DFT results

Formula, Symmetry, System, measured, Functional, Cell volume per atom [Å^3/atom]
BP, No. 194, -, BP (F-43m): volume = 11.77 Å³/atom (diffraction), GFN1-xTB (tight binding), 15.8
BiMgO5V, No. 14, -, -, DFT-PBEsol, 13.9
B5Rh5Ta3V2, No. 59, -, -, DFT-PBE, 11.9
BrInO, No. 59, -, -, PBE+D3(BJ), 21.7
AgGaTe2, I-42d, -, volume = 29.51 Å³/atom (diffraction), MACE-MPA-0 (machine-learned potential), 31.8
sidorenkite (CMnNa3O7P), -, +1.6% uniaxial strain along [010], "unstrained CMnNa3O7P (P21/m): volume = 12.01 Å³/atom (300 K, diffraction)", DFT-PBEsol, 12.1
LaN4Sc3, No. 65, -, -, DFT (LDA), 12.6
GeSi3Ta2, No. 38, -, -, PW91, 15.2
CdNaSb, No. 62, +1.2% biaxial strain in the (100) plane, -, r2SCAN+D3(BJ), 26.6
PbSeSnTe, No. 123, at 4 GPa, -, DFT-PBE, 29.8
A-type O3Y2, No. 164, +1% biaxial strain in the (10-10) plane, "unstrained O3Y2 (Ia-3): volume = 14.90 Å³/atom (295 K, diffraction)", CHGNet 0.3.0 (machine-learned potential), 13.9
Cl4CuIn, No. 166, -, -, MACE-MPA-0 (machine-learned potential), 25.1
elpasolite Cs2F6InNa, -, -, volume = 17.65 Å³/atom (diffraction), DFT-PBEsol, 17.4
AuCa3N, No. 221, -, volume = 22.42 Å³/atom (diffraction), DFT-PBEsol, 21.7
Al2GaAs3, I-4m2, +2% biaxial strain in the (110) plane, -, SCAN, 23.2
MgGeN2, P3m1, +1.6% biaxial strain in the (0001) plane, -, DFT-PBEsol, 12.3